Computed values

## orthorhombic PtSi in Pnma, (010) surface, 3.6 Å film
DFT (PBE) results
work function φ: 5.0 eV
measured: PtSi (Pnma): work function = 4.97 eV

## TiNbGe2Si2(100) in C2, 6.5 Å film
DFT (PBE) results
work function φ: 4.3 eV

## delafossite PdCoO2(11-20), 8.6 Å film
DFT (PBEsol) results
work function φ: 4.7 eV
measured: PdCoO2 (R-3m): work function = 7.8 eV (single crystal, (0001) face, scanning tunnelling microscopy)

## Ag2Ni3Sn2(001) in C2/m, 10.0 Å film
DFT (PBEsol) results
work function φ: 4.3 eV

## 4H-Ag(0001) in P63/mmc, 11.7 Å film
DFT (PBEsol) results
work function φ: 4.6 eV
measured: Ag (Fm-3m): work function = 4.26 eV (flagged relatively uncertain, photoemission)

## GaAl3, slab model of the (100) surface, about 13 Å thick ({211} on the underlying cubic axes), with In for the outermost Ga
vdW-DF-cx results
work function φ: 4.1 eV

## B2 CoAl(110), 6.0 Å film
DFT (PBE) results
work function φ: 4.6 eV

## TiNiSi2(100) in Pmn21, 3.8 Å film
DFT-LDA results
work function φ: 4.7 eV

## CsK4(010) in C2/m, 14.7 Å film
DFT-LDA results
work function φ: 2.4 eV

## TiSi2 in Immm, (010) surface, 11.9 Å film
DFT (r2SCAN) results
work function φ: 4.4 eV
measured: TiSi2 (Fddd): work function = 4 eV

## Fe3CoPdNi(010) in Cm, 5.4 Å film
DFT (PBEsol) results
work function φ: 4.8 eV

## rock-salt TiN(110), 9.0 Å film
DFT (PBE) results
work function φ: 3.1 eV
measured: TiN (Fm-3m): work function = 4.6 eV

## TaW3(110) in Fm-3m, 4.5 Å film
DFT (PBEsol) results
work function φ: 4.6 eV

## In2GaAsSb2(010) in Imm2, 13.5 Å film
PBE+D3 results
work function φ: 4.4 eV

## ScVB2 in P21/m, (010) surface, 6.1 Å film
r²SCAN+rVV10 results
work function φ: 3.7 eV

## Ta2N(10-10) in P-31m, 18.2 Å film
DFT (PBEsol) results
work function φ: 4.1 eV

## Ta2GaAl(110) in Pmmm, 11.6 Å film
DFT (PBE) results
work function φ: 4.6 eV

## BaIn4, slab model of the (100) surface, about 7 Å thick, with Li for the outermost In
DFT (PBE) results
work function φ: 2.8 eV

## HfTiSi4(010) in Amm2, 3.6 Å film
DFT (r2SCAN) results
work function φ: 4.5 eV

## PtTe(10-11) in R-3m, 13.5 Å film
DFT (PBEsol) results
work function φ: 4.8 eV

## MgTiCu2(110) in P4/mmm, 6.6 Å film
DFT (PBE) results
work function φ: 4.0 eV

## Hf5CN4 in I4/m, (110) surface, 20.4 Å film
vdW-DF-cx results
work function φ: 2.3 eV

## PtAu2Cu9(0001) in P-3m1, 19.2 Å film
DFT (PBEsol) results
work function φ: 5.1 eV

## HfIrSi2(100) in Pmn21, 8.1 Å film
revPBE results
work function φ: 4.4 eV

## NbMoSe4 in Pmma, nanosheet, 1 layer
DFT-LDA results
work function φ: 5.9 eV

## rutile VO2(100) in P42/mnm, 4.5 Å film
DFT (PBEsol) results
work function φ: 5.4 eV
measured: VO2 (P21/c): work function = 4.81 eV

## BAs, neutral B vacancy in a sheet, 32-atom cell
DFT (PBEsol) results
remark: doubtful
work function φ: 5.2 eV

## PdTaNbS6 in Cm, sheet, 2 layers
PBE+D3(BJ) results
work function φ: 5.5 eV

## WMoSi4, slab model of the (010) surface, about 8 Å thick ({001} on the underlying tetragonal axes), with Ge for the outermost Si
DFT (PBEsol) results
work function φ: 4.5 eV

## Ta2NbIr(110) in Fm-3m, 6.8 Å film
DFT-LDA results
work function φ: 4.8 eV

## MgSc2Al(110) in Fm-3m, 4.9 Å film
DFT (PBE) results
work function φ: 3.9 eV

## PdNiGe2 in Pmn21, (100) surface, 5.3 Å film
DFT-LDA results
work function φ: 4.7 eV